Task: estimate the hybrid DFT (HSE06) result for the tantalum carbide Ta3C2 (P-3m1).
Answer: theoretical VBM–CBM gap 0.00 eV

Task: estimate the hybrid DFT (HSE06) result for Pt2CuLi (Pmmm).
Answer: lowest Γ-point phonon frequency excluding acoustic modes (imaginary reported as negative) 45.40 cm-1

Task: estimate the TM result for intermetallic Zr4FeCo (I422).
Answer: electronic DOS in a window of about ±0.4 eV centered on the Fermi energy 1.071 states/eV per atom

Task: estimate the DFT (PBEsol) result for W3Rh (Fm-3m).
Answer: electronic DOS in a window of about ±0.2 eV centered on the Fermi energy 1.473 states/eV per atom, average vF 2.779 10⁵ m/s, G_Hill 47.72 GPa, polycrystalline Young's modulus (Hill) 136.1 GPa, C11 312.9 GPa and C12 302.9 GPa

Task: estimate the DFT (PBEsol) result for Hg4MgS4Se (R3m).
Answer: volume 25.5 Å3/atom

Q: What does hybrid DFT (HSE06) give for Cu2GaBS4 (I-4)?
A: The theoretical lowest direct bandgap is 3.102 eV.

Task: estimate the DFT (PBEsol) result for intermetallic MoSn2 (I4/mcm) (remark: doubtful).
Answer: ħω_p,c 2.766 eV and ρ × λ parallel to the c axis 27.62 10⁻¹⁶ Ω m²

Q: What does DFT (r2SCAN) give for the cesium gold chloride Cs2AuCl (P4/mmm)?
A: The electron effective mass is 0.38 m_0.

Q: What does N12 give for the cesium silver oxide CsAgO2 (Pmmm)?
A: The B0 is 40 GPa.

Task: estimate the GFN1-xTB (tight binding) result for Ga3P2As (P3m1) ((0001)-plane biaxial strain: -1.5%).
Answer: volume 22.5 Å3/atom

Task: estimate the DFT (PBEsol) result for BaIn2Ga2 (I4/mmm) (+1.2% biaxial strain in the (110) plane).
Answer: electronic DOS in a window of about ±0.2 eV centered on the Fermi energy 0.265 states/eV per atom, total energy per atom referenced to zero strain 2.185 meV/atom and mean biaxial stress (tension positive) 1.108 GPa

In experiments on Be (P63/mmc), the volume is 8.11 Å³/atom (diffraction).
Q: What does SCAN+rVV10 give for Be (beryllium) (P6_3/mmc)?
A: The volume is 7.9 Å3/atom.

As measured, unstrained ZrO2 (monoclinic, P21/c) has a smallest direct gap of 5.3 eV (electron energy loss spectroscopy).
Task: estimate the DFT (r2SCAN) result for ferroelectric orthorhombic zirconium dioxide ((010)-plane biaxial strain: -1%).
Answer: theoretical lowest direct bandgap 4.568 eV

Q: What does DFT (PBEsol) give for V2C (R-3m) (on the lattice of Mo2C) (remark: without LO-TO splitting)?
A: The top zone-centre optical mode is 672 cm-1.

Task: estimate the optB86b-vdW result for Al3AsSb2 (P3m1) (2 GPa).
Answer: theoretical lowest direct bandgap 0.489 eV

Q: What does DFT (r2SCAN) give for the cadmium mercury zinc selenide CdHgZn4Se6 (P3m1)?
A: The directionally averaged hole effective mass (harmonic mean) is 0.322 m_0.